1. intermetallic WMo6 (Fmmm, #69): r2SCAN+rVV10 mean atomic volume 15.7 Å³/atom
2. Ga2InP2Sb (Imm2, #44): PET-OMat-S (machine-learned potential) mean atomic volume 25.4 Å³/atom
3. zinc tin oxide (ZnSnO3) (Pnma, #62): rigid-ion Morse (force field) mean atomic volume 11.0 Å³/atom
4. LaAlO3 (Imma): DFT (PBEsol) mean atomic volume 10.8 Å³/atom; vs experiment: LaAlO3 (Pm-3m): volume = 11.08 Å³/atom (diffraction)
5. intermetallic CuInAl (F-43m, #216): DFT (PBE) mean atomic volume 18.9 Å³/atom
6. GeBi2Sb2Te7 (P-3m1, #164), -3.6% biaxial strain in the (0001) plane: rev-vdW-DF2 mean atomic volume 31.3 Å³/atom
7. Al2PAs (P-4m2, #115), P-4m2 order with 67% unlike pairs: GFN1-xTB (tight binding) mean atomic volume 21.5 Å³/atom
8. tin lead oxide (SnPb2O6) (C2/m, #12): SevenNet-0 (machine-learned potential) mean atomic volume 13.6 Å³/atom
9. tetragonal SnK2Br6, +1.2% biaxial strain in the (001) plane: MACE-MPA-0 (machine-learned potential) mean atomic volume 36.9 Å³/atom
10. rock-salt HfN (Fm-3m, #225): r2SCAN meta-GGA mean atomic volume 11.6 Å³/atom; vs experiment: volume = 11.53 Å³/atom (diffraction)
11. sudovikovite (PtSe2): DFT-LDA mean atomic volume 19.5 Å³/atom; vs experiment: volume = 20.18 Å³/atom (diffraction)
12. natrite (Na2CO3), +1.5% biaxial strain in the (001) plane: PET-OMat-S+D3(BJ) (machine-learned potential) mean atomic volume 11.6 Å³/atom; vs experiment: unstrained Na2CO3 (C2/m): volume = 11.56 Å³/atom (295 K, diffraction)
13. Zn3SeTe2 (Cmc21, #36), +4.5% biaxial strain in the (001) plane: SevenNet-l3i5 (machine-learned potential) mean atomic volume 29.3 Å³/atom
14. lanthanum lutetium aluminum oxide (LaLuAl2O6) (P4/mmm, #123): SevenNet-l3i5 (machine-learned potential) mean atomic volume 10.5 Å³/atom
15. rhombohedral NbKO3: DFT-LDA mean atomic volume 12.4 Å³/atom; vs experiment: NbKO3 (P4mm): volume = 12.98 Å³/atom (diffraction)
16. intermetallic TaNi3 (Pmmn, #59): DFT (PBEsol) mean atomic volume 11.9 Å³/atom; vs experiment: volume = 12.22 Å³/atom (diffraction)
17. tungsten molybdenum oxide (WMoO6) (Amm2, #38): DFT (PBE) mean atomic volume 14.5 Å³/atom
18. lithium bismuth niobium oxide (LiBiNb2O6) (P4/mmm, #123): DFT (PBE) mean atomic volume 13.1 Å³/atom
19. HgPbSTe (P4/mmm, #123): DFT (PBEsol) mean atomic volume 26.9 Å³/atom
20. intermetallic IrRu2NiAl4 (Pmm2, #25): DFT (PBEsol) mean atomic volume 12.9 Å³/atom
21. Mg3Zn3Al4N8 (C2), +1.5% uniaxial strain along [010]: r2SCAN meta-GGA mean atomic volume 11.2 Å³/atom
22. SnGe2STe2 (Cm, #8), +1% uniaxial strain along [010]: MACE-MPA-0 (machine-learned potential) mean atomic volume 28.0 Å³/atom
23. magnesium cadmium zinc oxide (Mg6CdZnO8) (P4/mmm, #123): DFT (PBEsol) mean atomic volume 10.0 Å³/atom
24. Mg2ZrSnO6 (P4/mmm): SevenNet-l3i5 (machine-learned potential) mean atomic volume 13.6 Å³/atom
25. Pt3ZrSi3Ge (Pm, #6), at 4 GPa: DFT (PBE) mean atomic volume 15.9 Å³/atom
26. tin indium selenide (SnIn2Se4) (I-4m2, #119): r2SCAN meta-GGA mean atomic volume 26.4 Å³/atom
27. TiO2(B) (C2/m): r2SCAN meta-GGA mean atomic volume 11.9 Å³/atom; vs experiment: TiO2 (P42/mnm): volume = 10.41 Å³/atom (diffraction)
28. Sb2Te3 (R-3m, #166): DFT-LDA mean atomic volume 30.5 Å³/atom; vs experiment: volume = 31.24 Å³/atom (diffraction)
29. Pb3HfNb2O9 (Cmmm), +0.5% biaxial strain in the (001) plane: r2SCAN meta-GGA mean atomic volume 13.7 Å³/atom
30. In6P5As (Cm, #8), +2% uniaxial strain along [001]: PET-MAD-S 1.6 (machine-learned potential) mean atomic volume 26.4 Å³/atom
31. lead copper magnesium oxide (Pb2CuMgO4) (P4/mmm, #123): r2SCAN meta-GGA mean atomic volume 16.0 Å³/atom
32. Lu2C2O7 (C2/m, #12): DFT (PBE) mean atomic volume 10.7 Å³/atom